Calculated properties

crystal & symmetry & case & method & remark & result & expt. \\
\hline
BaSr2CoSi2O8 & P-3m1 & - & r²SCAN & without LO-TO splitting & highest Γ-point phonon frequency 1015 1/cm & - \\
LaZrCo2 & P4/mmm & - & r²SCAN & - & DOS near EF (about ±0.2 eV) 1.004 states/eV per atom & - \\
Ba2Zn & I4/mcm & - & PET-MAD-S 1.6 (machine-learned potential) & without LO-TO splitting & highest Γ-point phonon frequency 91 1/cm & - \\
ScTiSi & P4/nmm & - & GGA-PBEsol & - & c33 229.1 GPa; c44 63.49 GPa; Drude plasma energy ħω_p averaged over directions 2.804 eV; basal-plane Drude plasma energy ħω_p 3.242 eV; Drude plasma frequency for light polarized along c 1.602 eV; (ρλ)_avg over directions 16.96 10⁻¹⁶ Ω m² & - \\
NbMoSi4 & C2/m & 4.5 GPa & HSE & - & theoretical band gap Eg 0.0 eV & - \\
HgBiSbF8 & Cm & - & AK13 & - & hole conductivity effective mass (directional harmonic mean) 2.189 m₀ & - \\
InGa2BAs4 & R3m & biaxially strained by -2.4% in the (0001) plane, cell otherwise fixed & HSE & - & E(ε) − E(0) 14.36 meV/atom; direction-averaged in-plane stress σip (positive for tension) -4.621 GPa & - \\
LuTaO4 & Cmc21 & on the lattice of LaTaO4 & r²SCAN & - & lowest optical phonon frequency at Γ (imaginary shown as negative) 23.82 1/cm; average ε∞ 4.370; orientationally averaged refractive index in the long-wavelength limit 2.090 & unstrained LuTaO4 (M'-type fergusonite, P2/a, P2/c): electronic permittivity 4.18 (ceramic, 300 K, infrared reflectivity fit) \\
ordered Si0.1Ge0.9 & I-4m2 & uniaxial strain ε = +1.6% along [110] & GGA-PBEsol & without LO-TO splitting & highest Γ-point phonon frequency 384 1/cm & - \\
NiAs-type MgSe & - & - & r²SCAN & - & total energy per atom referenced to the wurtzite (B4) structure 23.76 meV/atom & - \\
Au3P2 & P-4m2 & - & HSEsol & - & DOS near EF (about ±0.2 eV) 0.320 states/eV per atom & - \\
HfW & P4/nmm & - & optB88-vdW & - & mean atomic volume 19 Å³ per atom & - \\